Calculated properties

compound & space group & case & method & remark & result & measured \\
\hline
Nb4TaNi4Sb3O24 & #1 & - & r²SCAN+U & - & G 89 GPa; E 232 GPa & - \\
CrSi2-type niobium digermanide & - & - & r²SCAN with spin-orbit coupling & - & r2SCAN mean spin splitting at E_F 33 meV & - \\
TlTa3O8F2 & Cmmm & start: r²SCAN, carriers: electrons & G0W0@r²SCAN & - & G0W0 electron effective mass along the lightest direction 0.14 m0; G0W0 electron effective mass along the heaviest direction 0.44 m0; G0W0 electron density-of-states effective mass 0.28 m0; assured electron DOS mass m_de from one-shot GW 0.28 m0; electron complexity factor (G0W0) 1.2; assured G₀W₀ conduction-band complexity factor 1.2 & - \\
Ti3B2C & Cmcm & - & r²SCAN+D4 & - & magnetic moment 0.00 μB/atom & - \\
InCsSb2As2 & #5 & temperature: 600, bands: hse06, carriers: electrons, doping: 19 & phonons at Γ and the response to a field (r²SCAN) & - & AMSET input static dielectric constant ε_0 11.2; effective polar optical phonon energy ħω_po 11 meV & - \\
Ca4Ba3Li & #166 & - & DFT (r2SCAN) & - & B_0 11 GPa & - \\
Zr3TiN4 & C2/m & - & DFT (r2SCAN) & - & G 160 GPa; E 400 GPa & - \\
VO2 (vanadium dioxide) & #102 & - & r²SCAN, from the Fermi surface & - & average unscreened plasma frequency 2.92 eV & - \\
Al2Li15N2 & #156 & - & DFT (r2SCAN) & - & formation enthalpy -0.32 eV/atom & - \\
As2SeS2 & #4 & - & r²SCAN+rVV10 & - & magnetic moment 0.00 μB/atom & - \\
V5C4 & #87 & - & DFT (PBEsol) & - & G 171 GPa; E 418 GPa & - \\
TlMgSb & #129 & - & hybrid DFT (HSE06) & - & calculated minimum direct energy gap 1.23 eV & - \\
KF (potassium fluoride) & #194 & - & DFT (r2SCAN) & - & ρ 2.57 g/cm³; formation energy with respect to competing phases 15 meV atom⁻¹; cohesive energy 3.78 eV/atom & KF (Fm-3m): cohesive energy 735 kJ/mol (atomization energy of the solid, per formula unit); KF (carobbiite, Fm-3m): density 2.48 g/cm³ \\
Na2BiSbSe4 & C2 & (100) surface & DFT (r2SCAN) & - & E_surf 0.30 J/m^2 & - \\
Sn2Zn2CdRb2Sb6 & #121 & - & hybrid DFT (HSE06) & - & calculated minimum direct energy gap 0.85 eV & - \\
Nb2TaCs3O6F6 & #7 & - & DFT (r2SCAN) & without LO-TO splitting & highest Γ-point phonon frequency 940 1/cm & - \\
AlBe2Ir5Hf2 & #127 & - & DFT (r2SCAN) & - & mean linear thermal expansion coefficient at room temperature within the full quasi-harmonic approximation (r2SCAN) 7.4 ppm/K; fraction of the positive contribution to thermal expansion canceled by modes with negative Grüneisen parameters at room temperature (r2SCAN) 0.00 %; thermal stress coefficient on Si (CTE from r2SCAN) 2.11 MPa/K & - \\
Cs3AlCH2Te2 & #61 & - & DFT (r2SCAN) & - & cell volume per atom 32.5 Å^3/atom & - \\
Zr2Al4C5 & R-3m & - & r²SCAN+D4 & - & cell volume per atom 11.9 Å^3/atom & Zr2Al4C5 (R3m): volume 11.86 Å³/atom (diffraction) \\
Pd3ZnO7 & #148 & - & DFT (r2SCAN) & - & B_0 103 GPa & - \\
(411)-oriented Mg4B6O12S surface & #217 & - & DFT (r2SCAN) & - & E_surf 1.34 J/m^2 & - \\
SnZn2CsP3 & #131 & - & DFT (r2SCAN) & - & cell volume per atom 24.4 Å^3/atom & - \\
(100)-oriented Al2Zr6N surface & #225 & - & DFT (r2SCAN) & - & E_surf 1.61 J/m^2 & - \\
Al3Ge10P3 & #25 & - & r²SCAN+rVV10 & - & cell volume per atom 21.8 Å^3/atom & - \\
Co5V3TiScLi3Ge5 & #44 & - & r²SCAN+rVV10 & - & cell volume per atom 13.6 Å^3/atom & - \\
LiIn3AlGeSb3 & Cm & - & DFT (r2SCAN) & - & formation enthalpy -0.26 eV/atom & - \\
Fe2MnGe2 & #51 & - & DFT (r2SCAN) & - & B_0 111 GPa & - \\
Be2Si5H10 & #2 & - & r²SCAN with independent particles and HSE06's gap, at long wavelengths & - & independent-particle birefringence Δn in the long-wavelength limit 0.374; long-wavelength refractive index (IPA) 1.89 & - \\
TiAcO3 & #62 & - & DFT (r2SCAN) & the magnetic order is undecided & magnetic moment 0.00 μB/atom & - \\
Ca2FeOsO6 & Pna21 & - & r²SCAN+U with independent particles and r²SCAN+U's gap, where absorption reaches 1 per μm & by direct transitions alone, 0.04 eV above the indirect gap & photon energy at which the absorption coefficient reaches 1 μm⁻¹ 1.31 eV & - \\
ZnNi2Mn3 & #164 & - & DFT (r2SCAN) & - & formation enthalpy -0.23 eV/atom & - \\
Cu2GeTe2S & #44 & - & DFT (r2SCAN) & - & G 26 GPa; E 69 GPa & - \\